First-principles data

Al3Ni3NbTi (space group R3m) by PW91 → calculated VBM–CBM gap 0.00 eV
O3-type sodium cobalt oxide, uniaxially strained by +1.6% along [1-100] by DFT-r2SCAN → calculated VBM–CBM gap 1.65 eV
zinc arsenide (space group Ia-3) by DFT-r2SCAN → calculated VBM–CBM gap 0.19 eV; vs experimental value: Zn3As2 (tetragonal): band gap 0.93 eV (300 K)
SnHfGe2O8 (space group Cmm2) by HSE06@PBE → calculated VBM–CBM gap 3.60 eV
BC2N (space group Pmm2), +4.5% uniaxial strain along [010], other dimensions held by GW (G0W0 from PBE) → calculated VBM–CBM gap 2.59 eV; vs experimental value: unstrained BC2N (phase not stated): band gap 2.1 eV (indirect, high-resolution EELS)
BN (space group F-43m), +2% biaxial strain in the (001) plane by GW (G0W0 from LDA) → calculated VBM–CBM gap 5.75 eV; vs experimental value: unstrained BN (zincblende, F-43m): band gap 6.4 eV (300 K, indirect)
SnGeRhVTe6, ultrathin sheet, biaxial strain ε_∥ = +1.2% by DFT-HSE06 → calculated VBM–CBM gap 1.09 eV
Si2GeO6 (space group C222) by HSE06@PBE → calculated VBM–CBM gap 6.57 eV
β-lithium gallate by HSE06@PBE → calculated VBM–CBM gap 4.84 eV; vs experimental value: band gap 5.6 eV (powder, optical band gap)
ZrNbBSi (space group R3m), on the lattice of ZrNbCSi by DFT-PBEsol → calculated VBM–CBM gap 0.00 eV
SiO2 (space group P1), -1.2% biaxial strain in the (001) plane by DFT-PBE → calculated VBM–CBM gap 6.48 eV; vs experimental value: unstrained SiO2 (phase not stated): band gap 8.8 eV (approximate value)
Al2AsSb (space group R3m), under +6.75% shear between [1-100] and [0001] by HSE06@PBE → calculated VBM–CBM gap 0.89 eV
Co5Ir3 (space group Fmm2), (100) plane strained biaxially by -3.6% by DFT-PBEsol → calculated VBM–CBM gap 0.00 eV
arsenic(III) sulfide (space group P-1), uniaxial ε_[100] = -2.25%, ε_⊥ = 0 by PBE+D3(BJ) → calculated VBM–CBM gap 1.56 eV; vs experimental value: unstrained As2S3 (amorphous): optical gap 2.32 eV (Tauc plot)
CuKO (space group I4/mmm) by HSE06+D3(BJ) → calculated VBM–CBM gap 2.96 eV
HfSn2S6 (space group P-3m1), (0001) plane strained biaxially by -3% by HSE06@PBE → calculated VBM–CBM gap 1.76 eV
AlB5N6 (space group P-62m) by r2SCAN+rVV10 → calculated VBM–CBM gap 3.96 eV
W2NbTa (space group C2/m), C2/m chemical order, 44% hetero-pairs by revTPSS → calculated VBM–CBM gap 0.00 eV
ZrHf3O8 (space group P-42m) by HSE06@PBE → calculated VBM–CBM gap 6.39 eV
ZrZnH6 (space group R-3m), pressure: 20 GPa by vdW-DF2 → calculated VBM–CBM gap 0.00 eV
SrMnSbF (space group P4/nmm) by DFT-PBEsol → calculated VBM–CBM gap 0.33 eV
GeSiO4 (space group P312) by DFT-r2SCAN → calculated VBM–CBM gap 5.00 eV
Ti2ZrHfO8 (space group P422) by DFT-HSE06 → calculated VBM–CBM gap 4.61 eV
ZrSi4Ge5 (space group R3m) by LAK → calculated VBM–CBM gap 0.31 eV
NbSi7C8 (space group Cm) by DFT-PBEsol → calculated VBM–CBM gap 0.00 eV
Sc5AlN6 (space group C2/m), +2% biaxial strain in the (001) plane by DFT-HSE06 → calculated VBM–CBM gap 1.16 eV
cubic TaBiBa2O6 by HSE06+D3(BJ)-ATM → calculated VBM–CBM gap 3.67 eV; vs experimental value: TaBiBa2O6 (R-3): band gap 3.2 eV (film, 40 nm, optical absorption)
Zn2SSe (space group P3m1) by HSE06@PBE → calculated VBM–CBM gap 2.39 eV
HfCl4 (space group P2/c), +1.5% biaxial strain in the (001) plane, other dimensions held by DFT (LDA) → calculated VBM–CBM gap 3.83 eV
Mn2CdTe3 (space group P-3m1) by DFT-PBEsol → calculated VBM–CBM gap 0.00 eV
α-lithium aluminum hexahydride, uniaxial ε_[0001] = +3%, ε_⊥ = 0 by HSE06@PBE → calculated VBM–CBM gap 4.49 eV
Al2GaN3 (space group P63mc) by HSE06@PBE → calculated VBM–CBM gap 4.56 eV; vs experimental value: Al2GaN3 (alloy, P63mc): band gap 4.87 eV (film, optical transmittance and reflectance)